DFT results

In2GaFeTe6 (P-6m2)
functional: PBE
remark: doubtful: it includes the strain energy of another functional's geometry
formation energy from the elements: -0.06 eV/atom

AuCs2F4 (I4/mmm, No. 139)
functional: LDA
remark: doubtful: it includes the strain energy of another functional's geometry
formation energy from the elements: -2.25 eV/atom

α-ThSi2-type calcium disilicide
functional: r²SCAN
formation energy from the elements: -0.39 eV/atom
experiment: CaSi2 (6-layer polytype, R-3m): formation enthalpy = -113.4 kJ/mol (powder, 298 K, Knudsen effusion mass spectrometry and microbalance)

Sn2NiNb2 (Cmce, No. 64)
functional: PBE
formation energy from the elements: -0.07 eV/atom